Calculated properties

[PET-MAD-S 1.6+D3(BJ) (machine-learned potential)] RbIrS₂ (No. 166) (remark: without LO-TO splitting): highest optical phonon frequency at Γ = 337 cm-1
[GGA-PBEsol] ZnTe (I4/m) (remark: without LO-TO splitting): highest optical phonon frequency at Γ = 212 cm-1; vs measured: ZnTe (zinc blende, F-43m): highest zone-centre phonon = 177 cm⁻¹ (single crystal, 300 K, off-resonance Raman)